DFT results

When an atomically thin sheet of InSbTe3 (Pnma) (3L) is calculated with HSE06+D3(BJ), the calculated band-gap energy is 0.94 eV. When NaBeP(11-20) (P-6m2) (film 20.1 angstroms in thickness) is calculated with HSE12s, the calculated band-gap energy is 1.07 eV. When RbAu3Se2 (P-3m1) is calculated with AM05, the calculated band-gap energy is 1.35 eV. When a film with its surfaces parallel to the (100) planes of CuNb2O6 (copper niobate) (thickness ≈ 11 Å, indices referred to the ordered cell, Se substituted for the outermost O) is calculated with DFT (r2SCAN), the calculated band-gap energy is 0.00 eV. When PtNiF2(11-20) (R-3m) (film 7.0 angstroms in thickness) is calculated with hybrid DFT (HSE06) (remark: doubtful), the calculated band-gap energy is 0.50 eV. When NiSi (Pnma) is measured, the band gap is 0 eV (a metal, no gap). We ran hybrid DFT (HSE06) on B20 nickel monosilicide and found that its calculated band-gap energy is 0.00 eV. We ran DFT (LDA) on SrCaAg(100) (I4mm) (film 3.8 angstroms in thickness) and found that its calculated band-gap energy is 0.00 eV. We ran DFT (PBEsol) on NiSe (P42/mnm) and found that its calculated band-gap energy is 0.00 eV. Measurements on InN (P63mc) find a band gap of 0.69 eV. When wurtzite indium(III) nitride is calculated with M05-2X, the calculated band-gap energy is 3.47 eV. When Ca2PF (Pmmn) is calculated with hybrid DFT (HSE06), the calculated band-gap energy is 1.94 eV. When Ru5Ni2(11-20) (R-3m) (film 4.0 angstroms in thickness) is calculated with HSE03, the calculated band-gap energy is 0.00 eV. We ran HISS on an atomically thin sheet of USeO5 (P21/m) (1-layer slab) and found that its calculated band-gap energy is 5.49 eV.